First-principles data

Crystal, Symmetry, System, Method, Result, measured
CdI2-type magnesium chloride, -, -, PBE+D3(BJ), a 3.621 angstrom; c-axis length 5.846 angstrom; density 2.382 g/cm^3; mean nearest-neighbour (NN) spacing 2.503 angstrom, "a = 3.641, c = 5.927 Å (diffraction); MgCl2 (rhombohedral, R-3m): density = 2.32 g/cm³"
cubic rubidium manganese fluoride, -, -, DFT-PBEsol, a 4.207 angstrom; density 4.402 g/cm^3; mean nearest-neighbour (NN) spacing 2.278 angstrom, "a = 4.25 Å, density = 4.298 g/cm³ (single crystal, 298 K, X-ray lattice constant)"
Fe5Pt3Ni2, P4/mmm, -, DFT-PBEsol, a 2.632 angstrom; c-axis length 17.96 angstrom; density 13.11 g/cm^3; mean nearest-neighbour (NN) spacing 2.558 angstrom, -
Mn2OS, P21/m, -0.8% (100) biaxial strain, DFT-PBEsol, a 5.689 angstrom; unit-cell parameter b 3.233 angstrom; c-axis length 6.248 angstrom; density 5.022 g/cm^3; mean nearest-neighbour (NN) spacing 2.160 angstrom; shortest bond length from O to its first coordination sphere 2.049 angstrom, -